DFT results

## monoclinic As1 Cd2 P3 Si2 (No. 5)
HSE06 results
lowest optical phonon at the zone centre (negative if imaginary): 65.30 cm⁻¹

## tetragonal Al4 La1 Ti5 (No. 123)
r2SCAN results
formation energy: -0.18 eV per atom

## GeSi3C6 (Cm), at 5 GPa
r2SCAN results
remark: without LO-TO splitting
highest zone-center phonon: 1081 cm⁻¹

## orthorhombic As2 Ba1 Cd1 Sr1 (No. 36)
r2SCAN results
calculated band gap: 0.97 eV

## orthorhombic Cl6 Cu2 Ra1 (No. 71), on the lattice of RaAg2Cl6
HSE06 results
remark: doubtful: it relaxed to a cell whose proportions differ from the given one's by over 8%
density of states within about 0.2 eV of the Fermi level: 0.177 states/eV per atom

## orthorhombic Cl2 Cu1 Li4 N1 (No. 71)
DD-PBE0 results
calculated smallest direct gap: 3.269 eV

## tetragonal Ir1 Nb1 W2 (No. 131)
PBEsol results
remark: without LO-TO splitting
highest zone-center phonon: 336 cm⁻¹

## trigonal Ni1 Pt1 Si1 (No. 156), +3.6% uniaxial strain along [1-100]
PBEsol results
phonon-limited resistivity at 300 K: 12.7 μΩ cm
measured: unstrained Ni1 Pt1 Si1 (P-62m): resistivity = 273 μΩ cm (polycrystal, 300 K, four-probe)

## monoclinic Cd1 Mg1 Pb1 Te4 Zn1 (No. 10)
r2SCAN results
formation energy: -0.48 eV per atom

## tetragonal Ag3 Al4 In2 Li3 Se12 (No. 82)
HSE06 results
formation energy: -0.93 eV per atom

## orthorhombic ordered Ba0.5Sr0.5O2 (No. 65), -0.5% biaxial strain in the (100) plane
RS-DDH results
calculated smallest direct gap: 5.450 eV

## cubic Cu1 Mg2 Sc1 (No. 216), on the lattice of Mg2ScPd
HSE06 results
calculated band gap: 0.00 eV

## rhombohedral O6 Si1 Sn1 Zn2 (No. 146), +3.6% biaxial strain in the (11-20) plane, other dimensions held
HSE06 results
calculated band gap: 3.22 eV

## Ti3NbCu2 (P4/mmm)
PET-OMat-S (machine-learned potential) results
volume: 15.6 Å³ per atom

## orthorhombic Nb1 Pt2 (No. 71), -0.8% biaxial strain in the (001) plane
r2SCAN results
lowest optical phonon at the zone centre (negative if imaginary): 108.5 cm⁻¹

## hexagonal VSe (vanadium(II) selenide) (No. 194), +1% uniaxial strain along [0001]
r2SCAN results
remark: not the ground state
lattice constant a: 3.779 Å
lattice constant c: 6.261 Å
density: 5.572 g/cm³
mean distance to the nearest neighbour: 2.685 Å
shortest distance from Se to its first shell of neighbours: 2.685 Å
longest distance from Se to its first shell of neighbours: 2.685 Å
measured: unstrained VSe (B8_1, P63/mmc): a = 3.66, c = 5.988 Å